First-principles data

## hcp Co (P63/mmc), (0001) surface, 11.9 Å film
PBEsol results
work function: 5.11 eV
expt.: work function = 5.1 eV (hcp, (0001) face, 300 K, photoemission)

## orthorhombic Ni2InSb(100) slab (No. 31), 7.7 Å thin film
r2SCAN results
work function: 4.57 eV

## WMo (Cmmm), (100) surface, 9.5 Å film
rVV10 results
work function: 4.41 eV

## rhombohedral B2NP(11-20) slab (No. 160), 4.4 Å thin film
revPBE results
work function: 5.41 eV

## orthorhombic Ta2VW3(010) slab (No. 65), 6.8 Å thin film
PBEsol results
work function: 4.91 eV

## LiCuPb (P63/mmc), (11-20) surface, 4.7 Å film
PBE results
work function: 3.87 eV

## FeSi-type rhenium monosilicide(001) slab, 9.5 Å thin film
PBEsol results
work function: 4.62 eV

## ZnIn2S4 (P63mc), sheet, 1 layer
PBE+D3(BJ) results
remark: doubtful
work function: 6.49 eV

## zirconium nitride (ZrN), (10-10)-oriented film, around 8 angstroms thick, outermost zirconium swapped out for hafnium
PBEsol results
work function: 3.73 eV

## tetragonal KNi2Se2(100) slab (No. 139), 5.8 Å thin film
BLYP results
work function: 3.33 eV

## orthorhombic ZrTiSi4(010) slab (No. 38), 5.4 Å thin film
PBE results
work function: 4.37 eV

## CsCl-type TiRu(110) slab, 6.5 Å thin film
PBEsol results
work function: 4.66 eV

## monoclinic PdNb2S6 (No. 12), freestanding sheet, 2-layer-thick film
LDA results
work function: 5.96 eV

## monoclinic ZrSnS2Se2 (No. 6), freestanding sheet, 1 layer thick
LDA results
remark: doubtful
work function: 6.17 eV

## cubic potassium (K) (No. 229), (110) surface, 14.9 Å thin film
PBEsol results
work function: 2.40 eV
expt.: work function = 2.39 eV (single crystal, (110) face)

## HfSnSe4 (P2/m), sheet, 1 layer
LDA results
work function: 6.15 eV

## MgAg2 (Cmcm), (001) surface, 7.1 Å film
r2SCAN results
remark: doubtful: the k-mesh, or the interpolation on it, may be too coarse
work function: 4.25 eV

## monoclinic Mg2ZnSi2(001) slab (No. 13), 10.0 Å thin film
PBE+D4 results
work function: 3.64 eV

## tetragonal dinickel boride (Ni2B) (No. 140), (101) surface, 8.1 Å thin film
LDA results
work function: 4.87 eV

## orthorhombic TiTaSi4(010) slab (No. 38), 7.1 Å thin film
r2SCAN results
work function: 4.75 eV

## 2H-tantalum disulfide, freestanding sheet, 5-layer-thick film
LDA results
work function: 6.21 eV
expt.: TaS2 (P63/mmc): work function = 5.6 eV

## cubic PbGe(110) slab (No. 216), 13.7 Å thin film
AM05 results
work function: 4.14 eV

## GeO2, (001) film, about 7 Å thick, with Nb for the outermost Ge
PBE results
work function: 3.05 eV

## monoclinic Cr3Se4(001) slab (No. 12), 16.8 Å thin film
PBEsol results
work function: 4.85 eV

## tetragonal Lu2Pd2In(100) slab (No. 127), 11.4 Å thin film
r2SCAN results
work function: 3.35 eV

## HfTaCN (R3m), (11-20) surface, 6.3 Å film
rev-vdW-DF2 results
work function: 4.01 eV

## orthorhombic distrontium silicide(010) slab, 7.7 Å thin film
PBE+D3(BJ) results
work function: 2.14 eV

## monoclinic AlBP2(010) slab (No. 8), 5.0 Å thin film
PBEsol results
work function: 5.03 eV

## orthorhombic Ru2PAs(100) slab (No. 31), 6.4 Å thin film
PBEsol results
work function: 4.87 eV

## cubic VFeSb(110) slab (No. 216), 10.1 Å thin film
PBE results
remark: doubtful
work function: 4.22 eV

## PbBi (P4/mmm), (110) surface, 12.5 Å film
WC results
work function: 3.92 eV

## orthorhombic chromium tantalate (CrTaO4) (No. 65), (100) surface, 6.5 Å thin film
PBE results
work function: 5.03 eV